1. orthorhombic Sc5Ga2Te (Fmmm), neutral Sc monovacancy (12-fold site), supercell size: 32 atoms: r2SCAN+SOC mean density of states in a window of roughly ±0.4 eV centred on EF 1.054 states/eV per atom
2. γ-Nb4N3 (I4/mmm), Mg replacing Nb (5-fold site), with 12.5% magnesium: r2SCAN-L mean density of states in a window of roughly ±0.4 eV centred on EF 0.368 states/eV per atom
3. cubic NiHg4 (Im-3m), neutral Hg on the Ni site, supercell size: 25 atoms: BEEF-vdW mean density of states in a window of roughly ±0.4 eV centred on EF 0.310 states/eV per atom
4. triclinic HfZr5N5 (P-1), Nb replacing Zr (site 3 of 3), 1/15 substitution: r2SCAN mean density of states in a window of roughly ±0.4 eV centred on EF 0.371 states/eV per atom
5. orthorhombic LaAuAl (Imm2): TASK mean density of states in a window of roughly ±0.4 eV centred on EF 0.460 states/eV per atom
6. triclinic Ca3Au4Zn7 (P-1): r2SCAN+SOC mean density of states in a window of roughly ±0.4 eV centred on EF 0.378 states/eV per atom
7. triclinic Pd3Bi2MnO8 (P-1), Cd replacing Bi, 1/4 substitution: PBEsol mean density of states in a window of roughly ±0.4 eV centred on EF 0.118 states/eV per atom, electron spin polarization in an energy window around EF -16.78 %, net magnetic moment of the simulation cell (spin only) 5.812 μ_B, largest local magnetic moment (spin contribution) 2.472 μ_B
8. Hf10VSnSb4 (C2), P substituting for Sb, 1 in 8: r2SCAN+rVV10 mean density of states in a window of roughly ±0.4 eV centred on EF 0.720 states/eV per atom
9. tetragonal ScHf4In5 (P4/mmm), neutral interstitial N, supercell size: 40 atoms: r2SCAN mean density of states in a window of roughly ±0.4 eV centred on EF 0.634 states/eV per atom
10. tetragonal Hf2CrSi2 (P4/mbm): LDA mean density of states in a window of roughly ±0.4 eV centred on EF 0.576 states/eV per atom
11. tetragonal TiCuAl4 (I4/mmm), W replacing Ti, 1/4 substitution: PBEsol mean density of states in a window of roughly ±0.4 eV centred on EF 0.608 states/eV per atom
12. tetragonal Ru2NiCuAl2 (P4mm): PBEsol mean density of states in a window of roughly ±0.4 eV centred on EF 0.912 states/eV per atom
13. rhombohedral MgHf2C (R3m): PBEsol mean density of states in a window of roughly ±0.4 eV centred on EF 0.622 states/eV per atom
14. trigonal HfTa5C6 (P-3m1), W replacing Hf, 1/4 substitution: r2SCAN mean density of states in a window of roughly ±0.4 eV centred on EF 0.287 states/eV per atom
15. trigonal Ba2Mg6Sn3 (P31m): MS2 mean density of states in a window of roughly ±0.4 eV centred on EF 0.357 states/eV per atom
16. monoclinic Mg3Sc2Co2 (P2/m): N12 mean density of states in a window of roughly ±0.4 eV centred on EF 0.809 states/eV per atom
17. cubic Mn5Ge3 (Im-3m): optB86b-vdW+SOC mean density of states in a window of roughly ±0.4 eV centred on EF 0.996 states/eV per atom, largest local magnetic moment (spin contribution) 2.095 μ_B, maximum absolute local orbital moment 0.024 μ_B; vs lab value: Mn5Ge3 (hexagonal D8_8 Mn5Si3-type, P63/mcm): ordered moment = 2.6 μB (for Mn, magnetometry)
18. tetragonal La3ScSn12 (P4/mmm), neutral interstitial C, supercell size: 32 atoms: r2SCAN+SOC mean density of states in a window of roughly ±0.4 eV centred on EF 0.511 states/eV per atom
19. CsCl-type PdIn, Bi replacing Pd, 1/16 substitution: r2SCAN+SOC mean density of states in a window of roughly ±0.4 eV centred on EF 0.323 states/eV per atom
20. orthorhombic TcF2Cl2 (Cmmm): r2SCAN mean density of states in a window of roughly ±0.4 eV centred on EF 0.839 states/eV per atom
21. orthorhombic TiCo6Al5 (Cmmm): LDA mean density of states in a window of roughly ±0.4 eV centred on EF 0.617 states/eV per atom
22. famatinite (Cu3SbS4), Ge replacing S, 1/16 substitution: HSE06 mean density of states in a window of roughly ±0.4 eV centred on EF 0.117 states/eV per atom
23. orthorhombic Ba5SbP2 (Fmmm), neutral Sb monovacancy, supercell size: 32 atoms: r2SCAN mean density of states in a window of roughly ±0.4 eV centred on EF 0.560 states/eV per atom
24. HfRh3Ge2 (P63/mmc): MS-PBEl mean density of states in a window of roughly ±0.4 eV centred on EF 0.303 states/eV per atom
25. Y4IrTe3 (Cmmm), neutral Y vacancy (next to 1 Ir and 5 Te), 32-atom cell: r2SCAN mean density of states in a window of roughly ±0.4 eV centred on EF 0.560 states/eV per atom
26. orthorhombic Zr2WMoS8 (Pmm2), P replacing S (next to 2 Mo and 1 Zr), 1/16 substitution: r2SCAN mean density of states in a window of roughly ±0.4 eV centred on EF 0.434 states/eV per atom
27. triclinic Hf2Nb2C3 (P-1), neutral Hf self-interstitial, supercell size: 35 atoms: HSE12s mean density of states in a window of roughly ±0.4 eV centred on EF 0.275 states/eV per atom
28. Zn3GaO4 (I-42m), Co substituting for Ga, 1 in 4: HSE06 mean density of states in a window of roughly ±0.4 eV centred on EF 0.077 states/eV per atom, electron spin polarization in an energy window around EF -0.85 %, net magnetic moment of the simulation cell (spin only) 2.989 μ_B, largest local magnetic moment (spin contribution) 2.595 μ_B
29. W2TiVO8 (P2/m), neutral O vacancy (next to 2 Ti and 1 W), 24-atom cell: HSE06 (remark: not the ground state) mean density of states in a window of roughly ±0.4 eV centred on EF 0.112 states/eV per atom, electron spin polarization in an energy window around EF 62.36 %, net magnetic moment of the simulation cell (spin only) 8 μ_B, largest local magnetic moment (spin contribution) 1.899 μ_B
30. trigonal Mg2Pd4In3 (P-3m1): r2SCAN mean density of states in a window of roughly ±0.4 eV centred on EF 0.354 states/eV per atom
31. tetragonal ordered MoGe0.75Si1.25 (P4mm), Ta replacing Mo (site 4 of 4), 1/16 substitution: OFR2 mean density of states in a window of roughly ±0.4 eV centred on EF 0.195 states/eV per atom
32. orthorhombic TiCoP (Pnma): PBEsol mean density of states in a window of roughly ±0.4 eV centred on EF 0.470 states/eV per atom